{"formula": "CdO", "sg": "Fm-3m", "xc": "r2SCAN", "volume [Å³ per atom]": 13.0, "observed": "volume = 12.94 Å³/atom (diffraction)"}
{"formula": "ZnCdBeSe3 (11-20)", "sg": "P3m1", "case": "5.9 Å film", "xc": "HSE06@PBE", "ionization potential [eV]": 6.41}
{"formula": "stishovite (SiO2)", "sg": "P42/mnm", "case": "N substituting for O, under +1% of biaxial strain in the (001) plane, 1 in 16", "xc": "r2SCAN", "net spin moment of the cell [μB]": 1, "largest spin moment on one atom [μB]": 0.597}
{"formula": "HfPtGe2", "sg": "Pmn21", "case": "(100) surface, 3.9 Å film", "xc": "PBE", "work function [eV]": 4.50}
{"formula": "Al4Ag3", "sg": "C2/m", "xc": "EAM (force field)", "remark": "doubtful: it relaxed to a cell whose proportions differ from the given one's by over 8%", "shear modulus (Hill average) [GPa]": 29.64, "Young's modulus (Hill average) [GPa]": 81.18}
{"formula": "Al5PAs4", "sg": "R3m", "xc": "PBEsol", "elastic constant C13 [GPa]": 39.71, "elastic constant C33 [GPa]": 145.7, "elastic constant C44 [GPa]": 35.74}
{"formula": "tetragonal Fe2As", "sg": "P4/nmm", "case": "(100) surface, 3.7 Å film", "xc": "LDA", "remark": "doubtful: it includes the strain energy of another functional's geometry", "surface energy [J/m²]": 1.73}
{"formula": "alpha-PbO", "sg": "P4/nmm", "case": "neutral Pb vacancy, under -1.5% of biaxial strain in the (001) plane, 32-atom cell", "xc": "rev-vdW-DF2", "mean outward shift of the defect site's first shell of neighbours [Å]": 0.225, "largest shift of a host atom [Å]": 0.229}
{"formula": "Mo3PtTe4Se4", "sg": "Pm", "xc": "rVV10", "remark": "doubtful: the cell and its end members may not have kept one structure", "energy of mixing from PtMo3Te8 and PtMo3Se8 in the Pmm2 structure [meV/atom]": 3.035}
{"formula": "Ga3ScO6", "sg": "R3", "xc": "PBEsol", "mean electron effective mass [electron masses]": 0.31}
{"formula": "ScGe2SbSe5", "sg": "P3m1", "xc": "LDA", "hole mass (harmonic mean over directions) [m_e]": 1.119}
{"formula": "TiYGe (1 0 0)", "sg": "P4/nmm", "case": "6.0 Å film", "xc": "PBEsol", "surface energy [J/m²]": 1.76}
{"formula": "HfTiN2", "sg": "P2/m", "xc": "r2SCAN", "density of states within about 0.4 eV of the Fermi level [states/eV per atom]": 0.368}
{"formula": "TiGeSi", "sg": "C2/c", "case": "(001) surface, 6.5 Å film", "xc": "r2SCAN", "work function [eV]": 3.92}
{"formula": "rock-salt CsCl (0 0 1)", "case": "13.8 Å film", "xc": "PBEsol", "mean distance to the nearest neighbour [Å]": 3.409, "distance between the film's outermost nuclei [Å]": 10.31, "shortest distance between two atoms [Å]": 3.405}
{"formula": "ZnCdSeTe (11-20)", "sg": "R3m", "case": "6.4 Å film", "xc": "HSE06", "ionization potential [eV]": 5.94}